With DFT-r2SCAN, we obtain for tetragonal Ti$_5$PdPt$_2$ (P-4m2) a volume of 15.6 Å³/atom.
Calculations on tetragonal Ra$_2$AuInO$_4$ (P4/mmm) with DFT-r2SCAN yield a volume of 19.1 Å³/atom.
With DFT-r2SCAN, we obtain for ErNi4B (P6/mmm) a volume of 11.9 Å³/atom.
With DFT-r2SCAN, we obtain for tetragonal Ti$_5$PtSb$_2$ (I4/mcm) a volume of 17.9 Å³/atom.
Calculations on BaZnH4 (I41/amd) with DFT-r2SCAN yield a volume of 14.0 Å³/atom.
Calculations on orthorhombic Zr$_6$NbZn$_5$ (Immm) with DFT-r2SCAN yield a volume of 18.8 Å³/atom.
In experiments on PbHfO3 (Pbam), the volume is 13.97 Å³/atom (diffraction). With DFT-r2SCAN, we obtain for cubic PbHfO3 (Pm-3m) a volume of 14.1 Å³/atom.
As measured, FeNi (P4/mmm) has a volume of 11.49 Å³/atom (diffraction). With DFT-r2SCAN, we obtain for orthorhombic FeNi (Pnma) a volume of 11.3 Å³/atom.
With DFT-r2SCAN, we obtain for rhombohedral Li$_6$CdF$_{12}$ (R-3) a volume of 10.6 Å³/atom.
Calculations on C20H20Cu5N6O14 (P-1) with r²SCAN+rVV10 yield a volume of 9.5 Å³/atom.
Calculations on tetragonal Sr$_6$MgAl (I4/mmm) with DFT-r2SCAN yield a volume of 44.6 Å³/atom.
With r²SCAN+U, we obtain for monoclinic Sr$_2$LaPuO$_6$ (P2$_1$/c) a volume of 16.2 Å³/atom.
Measurements on TaC10N2H10Cl4 (C2/m) find a volume of 12.64 Å³/atom (295 K, diffraction). With r²SCAN+rVV10, we obtain for monoclinic TaC$_{10}$N$_2$H$_{10}$Cl$_4$ (C2/m) a volume of 12.0 Å³/atom.
Calculations on CoPd2Sn4 (R-3m) with DFT-r2SCAN yield a volume of 20.3 Å³/atom.
In experiments on NdTa7O19 (P-6c2), the volume is 12.38 Å³/atom (diffraction). With DFT-r2SCAN, we obtain for NdTa7O19 (P-6c2) a volume of 12.4 Å³/atom.
Calculations on Tl3In3USe8 (R-3m) with r²SCAN+rVV10 yield a volume of 28.5 Å³/atom.
Calculations on KLiBiCl5 (C2/c) with r²SCAN+rVV10 yield a volume of 28.7 Å³/atom.
Calculations on LiSrPuTe3 (P21/m) with r²SCAN+rVV10 yield a volume of 32.6 Å³/atom.
With DFT-r2SCAN, we obtain for orthorhombic Sr$_5$ZrTi$_4$O$_{15}$ (Cmmm) a volume of 12.4 Å³/atom.
Calculations on SrFe2F6 (C2/m) with r²SCAN+U yield a volume of 15.4 Å³/atom.
Calculations on LaSbO2Se (Cmcm) with DFT-r2SCAN yield a volume of 18.4 Å³/atom.
Calculations on rhombohedral PbMg(CO$_3$)$_2$ (R-3) with DFT-r2SCAN yield a volume of 11.6 Å³/atom.
Experiment gives Fe3Si (Fm-3m) a volume of 11.34 Å³/atom (diffraction). With DFT-r2SCAN, we obtain for hexagonal Fe$_3$Si (P6$_3$/mmc) a volume of 11.4 Å³/atom.
Calculations on YPd2Zn3 (P6/mmm) with DFT-r2SCAN yield a volume of 16.9 Å³/atom.